## ScAlGe (Cmcm)
r2SCAN-L results
ΔEf: -0.59 eV per atom

## tetragonal germanium dioxide
SCAN+rVV10 results
ΔEf: -1.93 eV per atom
experiment: formation enthalpy = -580.1 kJ/mol (298.15 K)

## tungsten trioxide (P-421m), -0.75% isotropic strain within the (001) plane
DFT (PBEsol) results
remark: doubtful: the cell's symmetry or starting geometry may have kept it from a lower structure; without LO-TO splitting
highest optical phonon frequency at Γ: 1033 1/cm

## Nb2FePtSn2 (I-42d)
DFT (PBEsol) results
remark: doubtful
direction-averaged optical dielectric constant: 24.73
long-wavelength index of refraction (isotropic average): 4.973

## In3Ga2Tl2P7 (R3m)
DFT (r2SCAN) results
ΔEf: -0.23 eV per atom

## BaAg2F8 (I422)
SevenNet-l3i5 (machine-learned potential) results
average volume per atom: 19.0 Å³ per atom

## TaRu2Si (P4/mmm), constrained to the WRu2Si lattice
DFT (r2SCAN) results
avg. NN distance rNN: 2.547 Å
mean bond length between the Ta site and its 12 nearest neighbours: 2.792 Å

## Hg4SSeTe2 (P-42m)
DFT (PBEsol) results
remark: doubtful
direction-averaged lattice contribution to the thermal conductivity at 300 K: 0.373 W/m·K
κL (⊥ c, 300 K): 0.400 W/m·K
lattice thermal conductivity in the c direction at 300 K: 0.317 W/m·K
directionally averaged lattice thermal conductivity at 300 K without isotope scattering: 0.373 W/m·K

## HfMoGe (Pnma), +1.5% uniaxial strain along [010]
DFT (r2SCAN) results
a: 6.933 Å
cell parameter along the b axis: 3.584 Å
c lattice constant: 8.285 Å
ρ: 11.20 g/cm³
avg. NN distance rNN: 2.632 Å
shortest Hf nearest-neighbour distance: 2.758 Å

## ZrPt2S2Se4 (P3m1), under +4.5% shear between [11-20] and [1-100]
DFT (LDA) results
DOS within ~0.2 eV of EF: 0.136 states/eV per atom

## Cs2Na2HgSb2 (R-3m)
DFT (r2SCAN) results
electron effective mass m*: 0.29 mₑ

## RbKP2F8 (C2), constrained to the RbKAs2F8 lattice
hybrid DFT (HSE06) results
calculated VBM–CBM gap: 6.20 eV

## SnGeSi (P-3m1)
DFT (LDA) results
wavenumber of the lowest-lying optical phonon at the Brillouin zone centre (negative if imaginary): 40.20 1/cm

## Sr4Ag3AuP2Sb2 (Imm2)
HSE12s results
average volume per atom: 26.1 Å³ per atom

## HfTiAg (P4/nmm)
DFT (r2SCAN) results
wavenumber of the lowest-lying optical phonon at the Brillouin zone centre (negative if imaginary): 70.43 1/cm

## Sr3Ag2Mg2P4 (P-3m1), -1% isotropic strain within the (10-10) plane
DFT (r2SCAN) results
energy difference ΔE with respect to the unstrained lattice: 1.828 meV/atom
⟨σ∥⟩ (tension positive): -1.275 GPa

## PtNiAl2 (I-4m2)
r2SCAN+rVV10 results
ρλ figure of merit for basal-plane transport: 11.55 10⁻¹⁶ Ω m²
(ρλ)_c: 20.02 10⁻¹⁶ Ω m²

## Ta5Au (P2/m)
PET-OMat-S (machine-learned potential) results
average volume per atom: 18.1 Å³ per atom

## Cs2SeI4 (I4/mmm), +1.5% biaxial strain in the (001) plane
DFT (LDA) results
average volume per atom: 46.2 Å³ per atom

## CdZn7S5Se3 (P3m1)
DFT (r2SCAN) results
low-frequency dielectric constant: 9.0

## SnGeAs2 (I-42d)
DFT (r2SCAN) results
remark: doubtful: it relaxed to a cell whose proportions differ from the given one's by over 8%
DOS within ~0.4 eV of EF: 0.327 states/eV per atom
elastic stiffness coefficient c11: 90.37 GPa
elastic stiffness coefficient c12: 51.00 GPa
elastic stiffness coefficient c13: 34.62 GPa
elastic stiffness coefficient c33: 29.79 GPa
elastic stiffness coefficient c44: 17.91 GPa

## AuGa5Te8 (P-42m)
DFT (PBEsol) results
remark: doubtful: the gap is so narrow that the bands may be inverted
harmonic mean of the directional hole effective masses: 0.501 mₑ

## Pd2AgGa2 (P-3m1)
r2SCAN-L results
DOS within ~0.2 eV of EF: 0.358 states/eV per atom

## Ag2CdThTe4 (P2/m)
hybrid DFT (HSE06) results
calculated VBM–CBM gap: 0.68 eV

## C2SbO3 (C2/m)
r2SCAN+D3(BJ) results
average volume per atom: 13.1 Å³ per atom

## CoBiS (Pmn21)
r2SCAN-L results
DOS within ~0.2 eV of EF: 0.351 states/eV per atom

## NaAg3HfSe4 (P-43m)
DFT (PBEsol) results
remark: without LO-TO splitting
highest optical phonon frequency at Γ: 244 1/cm

## yttrium dicarbide (Fmmm)
hybrid DFT (HSE06) results
calculated VBM–CBM gap: 0.00 eV
experiment: YC2 (I4/mmm): band gap = 0 eV (a metal, no gap)

## HfThCl8 (I-4m2), +0.5% biaxial strain in the (110) plane
DFT (r2SCAN) results
a: 8.237 Å
c lattice constant: 7.488 Å
ρ: 4.537 g/cm³
avg. NN distance rNN: 2.597 Å
shortest Hf nearest-neighbour distance: 2.505 Å
maximum first-shell Hf–neighbour separation r_max: 2.778 Å

## InGa3SbAs3 (Pm)
MACE-MPA-0 (machine-learned potential) results
wavenumber of the lowest-lying optical phonon at the Brillouin zone centre (negative if imaginary): 45.60 1/cm

## Ge4SnSSe4 (R3m)
DFT (r2SCAN) results
average volume per atom: 24.2 Å³ per atom

## VIr2Ni2 (C2/m)
optB88-vdW results
ΔEf: -0.26 eV per atom